First-principles data

Q: What does TASK give for ScInAlN3 (P3m1) (-2.25% [1-100] uniaxial strain)?
A: The calculated lowest direct band-gap energy E_dir is 2.969 eV.

Task: estimate the HSE06 result for Mg2ZnCdPt2O8 (Imm2) (+1% [010] uniaxial strain).
Answer: calculated lowest direct band-gap energy E_dir 2.719 eV

Measurements on ZnS0.2Se0.8 (P63mc) find a band gap of 2.84 eV (nanostructure, UV-vis absorption edge).
Q: What does HSE06 give for Zn5SSe4 (R3m) (-2.4% isotropic strain within the (11-20) plane)?
A: The calculated lowest direct band-gap energy E_dir is 2.554 eV.

Q: What does r2SCAN give for Cd5HgSe6 (P3m1)?
A: The calculated lowest direct band-gap energy E_dir is 0.597 eV.

Task: estimate the r2SCAN result for rocksalt BaTe (-1.5% isotropic strain within the (001) plane).
Answer: calculated lowest direct band-gap energy E_dir 2.276 eV

Q: What does evGW@r²SCAN give for ScSeCl (F-43m)?
A: The calculated lowest direct band-gap energy E_dir is 3.333 eV and the median optical excitation energy is 6.037 eV.

Task: estimate the HSE06 result for NaLiZnSiSe4 (Pc).
Answer: calculated lowest direct band-gap energy E_dir 3.534 eV

Task: estimate the GW (G0W0@r²SCAN) result for Na2InGaH4 (Amm2) (+2.4% [001] uniaxial strain).
Answer: calculated lowest direct band-gap energy E_dir 1.937 eV

Task: estimate the evGW@r²SCAN result for BaHfBi2O8 (C2/m).
Answer: calculated lowest direct band-gap energy E_dir 2.458 eV

Q: What does AM05 give for Pb4CdS3Se2 (I4mm) (+2.25% isotropic strain within the (110) plane)?
A: The calculated lowest direct band-gap energy E_dir is 0.740 eV.

Task: estimate the HSE06 result for NaCaAs (F-43m).
Answer: calculated lowest direct band-gap energy E_dir 2.393 eV

Q: What does r²SCAN50+SOC give for MgSc2SiO6 (R-3)?
A: The calculated lowest direct band-gap energy E_dir is 10.22 eV.

Task: estimate the HSE06 result for InGaAlP3 (C222_1).
Answer: calculated lowest direct band-gap energy E_dir 2.314 eV

Task: estimate the AM05 result for Mg3ZnSe4 (P4/mmm).
Answer: calculated lowest direct band-gap energy E_dir 0.889 eV

Task: estimate the HSE06@PBE result for B2NP (P-4m2).
Answer: calculated lowest direct band-gap energy E_dir 1.287 eV

Q: What does evGW0@r²SCAN give for K2La2SSe3 (P3m1)?
A: The calculated lowest direct band-gap energy E_dir is 4.148 eV.